crystal & space group & case & method & remark & result & experiment \\
\hline
HfTi3O8 & Cm & Nb substituting for Ti (site 1 of 3), 16.7% Nb & LAK & doubtful: the moment doesn't fit the electron count, so bands are partly filled on this k-mesh & total magnetic moment per cell 0.600 μ_B; largest single-site spin moment (m$_{max}$) 0.153 μ_B & - \\
Al2 Ga1 In1 Sb4 & Pm & - & PBEsol & - & Sb–neighbour distance averaged over the 4 closest atoms 2.703 Å & - \\
Ir1 Pd1 Si2 (010) surface & Pmn2$_{1}$ & t$_{film}$ = 10.8 Å & PET-OMat-S (machine-learned potential) & - & E$_{surf}$ 1.89 J/m2 & - \\
WMoSe4 & P-6m2 & neutral Cu interstitial, 24-atom cell & PBE+D3(BJ) & - & maximum atomic displacement in the host lattice 0.219 Å & - \\
M'-yttrium tantalate (010) surface & P2/c & t$_{film}$ = 16.3 Å & HSE06@PBE & - & computed band gap E$_{g}$ 6.04 eV & YTaO4 (P2/c): optical gap = 5.1 eV (at an unstated temperature, from absorption and luminescence, on a powder) \\
Al3 N2 P1 & P3m1 & neutral hydrogen at an interstitial site, 24-atom host supercell & PBE & doubtful & density of states within about 0.4 eV of the Fermi energy 0.069 states/eV per atom & - \\
RhO2 & P42/mnm & neutral Rh vacancy, 24-atom cell & PBEsol & - & density of states within about 0.4 eV of the Fermi energy 0.670 states/eV per atom & - \\
Mo1 Nb1 S4 & P$\bar{6}$m2 & neutral oxygen at an interstitial site, +3% biaxial strain in the (0001) plane, 24-atom supercell & GFN1-xTB (tight binding) & doubtful: it relaxed to a cell whose proportions differ from the given one's by over 8% & density of states within about 0.4 eV of the Fermi energy 0.462 states/eV per atom & - \\
fluorite-type niobium dihydride & - & - & r2SCAN & - & density of states within about 0.4 eV of the Fermi energy 0.343 states/eV per atom & - \\
Ge1 Si2 Sn1 & P$\bar{4}$m2 & magnesium-on-tin substitution, 25% Mg-doped, under +2% (001) epitaxial strain & AM05 & doubtful & total magnetic moment per cell 0.018 μ_B & - \\
BaCa4 & I4/m & - & PBE & doubtful: the average over energy may be far from the value at the Fermi level itself, and can even change the other way & density of states within about 0.4 eV of the Fermi energy 1.343 states/eV per atom & - \\
Cs2GeCS & P-6m2 & Sb substituting for Ge, 1 in 7 & PET-OMAD-S (machine-learned potential) & - & substitution energy 0.30 eV & - \\
Ni1 Pt1 (11$\bar{2}$0) surface & P$\bar{6}$m2 & t$_{film}$ = 8.2 Å & PBE & - & mean nearest-neighbour (NN) spacing 2.514 Å; extent of the slab's atomic coordinates along the surface normal 6.720 Å; shortest nearest-neighbor distance 2.441 Å & - \\
silver indium telluride (AgInTe$_{2}$) & R$\bar{3}$m & neutral antisite tellurium on the silver sublattice, 28-atom host supercell & optB88-vdW & - & density of states within about 0.4 eV of the Fermi energy 0.439 states/eV per atom & - \\
Tl3AsS3 & R3m & - & HSE06@PBE & - & computed band gap E$_{g}$ 1.24 eV & - \\
Mo1 S2 Te2 W1 & Cm & - & PET-OMAD-S+D3(BJ) (machine-learned potential) & - & mean atomic volume 19.3 Å^3/atom & - \\